First-principles data

With DFT-r2SCAN, we obtain for a neutral Ir vacancy in B2 AlIr (space group Pm-3m) (32-atom cell, Ir-rich) a formation energy of 1.32 eV.

Calculations on neutral v_{Se} (site 2 of 4) in TiSnSe4 (space group P3m1) (24-atom cell) with PBE+D3(BJ) yield a mean outward shift of the defect site's first shell of neighbours of -0.024 Å and a largest shift of a host atom of 0.558 Å.

Calculations on WO2 (space group P63/mmc) with PBE+D3(BJ) yield a volume of 11.6 Å³ per atom. Experimentally, WO2 (P21/c) has a volume of 11.09 Å³/atom (diffraction).

With PET-MAD-S 1.6 (machine-learned potential), we obtain for SrSiN2 (space group Cmce) a highest zone-centre vibration of the computed cell of 1078 cm⁻¹.

Calculations on the (100) surface of ZnSnO3 (space group C2/m) (10.4 Å film) with HSE06@PBE yield a computed band gap of 3.26 eV. As measured, ZnSnO3 (phase not stated) has a band gap of 3.5 eV (1e+20 carriers per cm³).

With DFT-r2SCAN, we obtain for a sheet of WMoSeSTe2 a mean distance to the nearest neighbour of 2.537 Å, a height between the outermost atoms of 3.520 Å, a lattice constant a of 6.801 Å, a lattice constant b of 6.803 Å, a mean distance from S to its 3 nearest neighbours of 2.428 Å and a mean distance from Se to its 3 nearest neighbours of 2.559 Å.

With DFT-PBEsol, we obtain for the (010) face of TiMo3N2 (space group Imm2) (6.3 Å film) a density of states within about 0.2 eV of the Fermi level of 0.662 states/eV per atom.

With DFT-PBEsol, we obtain for NaLiNb2O6 (space group R3m) a density of 4.199 g/cm³, a mean distance to the nearest neighbour of 1.956 Å, a lattice constant a of 5.539 Å, a lattice constant c of 13.92 Å, a mean distance from Na to its 3 nearest neighbours of 2.499 Å and a mean distance from Li to its 3 nearest neighbours of 2.035 Å.

Calculations on the (100) surface of epsilon-Cu3Sn (space group Pmmn) (6.4 Å film) with DFT-PBEsol yield a work function of 4.66 eV.

Calculations on the (0001) face of β-Si3N4 (4.4 Å film) with DFT-PBEsol yield a surface energy of 3.04 J/m². In experiments on Si3N4 (phase not stated), the mean surface energy is 1.8 J/m² (powder, clean, not oxidised).

With DFT (LDA), we obtain for a neutral Al-on-Sc antisite in ScAlCS (space group Pmm2) (32-atom cell, from the pure elements) (remark: doubtful: it includes the strain energy of another functional's geometry) a formation energy of 1.06 eV.

Calculations on Mn_{Cu} (next to 1 Au, 1 Cu and 6 Sn) in AuCu3Sn4 (space group P-3m1) (1 in 12) with DFT-PBEsol yield a density of states within about 0.4 eV of the Fermi level of 0.363 states/eV per atom, a spin polarisation near the Fermi level of -11.43 %, a net spin moment of the cell of 2.978 μB and a largest spin moment on one atom of 2.750 μB.

With DFT-PBE, we obtain for MgHgZn2S4 (space group P3m1) a lattice constant a of 3.983 Å and a lattice constant c of 13.11 Å.

With DFT-PBEsol, we obtain for rock-salt InN (space group Fm-3m) a volume of 12.5 Å³ per atom. Measurements on InN (P63mc) find a volume of 15.39 Å³/atom (diffraction).

Calculations on AlBAs2 (space group R3m) with DFT-r2SCAN yield a computed band gap of 0.71 eV.

With SevenNet-l3i5 (machine-learned potential), we obtain for a sheet of ZrSnSTe2Se a formation energy of -0.67 eV per atom.

Calculations on the (10-10) surface of hcp Ni (space group P63/mmc) (8.6 Å film) with DFT-PBE yield a surface energy of 1.95 J/m². In experiments on Ni (Fm-3m), the mean surface energy is 2.28 J/m².

With PET-OMat-S (machine-learned potential), we obtain for the (001) face of B1 SiC (4.1 Å film) a surface energy of 1.15 J/m². Experiment gives SiC (hexagonal, P63mc) a mean surface energy of 3 J/m².

With DFT-PBE, we obtain for Bi substituting for Si in B20 CoSi (space group P213) (1 in 16) (remark: doubtful) a substitution energy of 4.45 eV.

With DFT-PBEsol, we obtain for Hf substituting for Ta (site 2 of 2) in NaLiTa2O6 (space group R3) (1 in 8) (remark: doubtful) a net spin moment of the cell of 1 μB.

With vdW-DF-cx, we obtain for nickeline (NiAs) (space group P63/mmc) (remark: doubtful: it includes the strain energy of another functional's geometry) a formation energy of -0.30 eV per atom. As measured, NiAs (P63/mmc) has a formation enthalpy of -72 kJ/mol, or -0.373 eV/atom (hexagonal, 298 K).

With DFT-PBEsol, we obtain for Sn_{Bi} in half-Heusler ZrCoBi (1 in 8) a lattice constant a of 6.133 Å, a mean distance from the doped site to its 4 nearest neighbours of 2.642 Å and a change in volume per atom of -0.331 %.

With DFT-PBE, we obtain for Fe_{Ga} (site 1 of 3) in InGaN2 (space group Cm) (1 in 9) a net spin moment of the cell of 4.99 μB and a largest spin moment on one atom of 3.393 μB.

Calculations on Mg3ZnSe3Te (space group P1) with PET-OMat-S+D3(BJ) (machine-learned potential) yield a transverse speed of sound in a polycrystal of 1.979 km/s and an elastic Debye temperature of 221.9 K.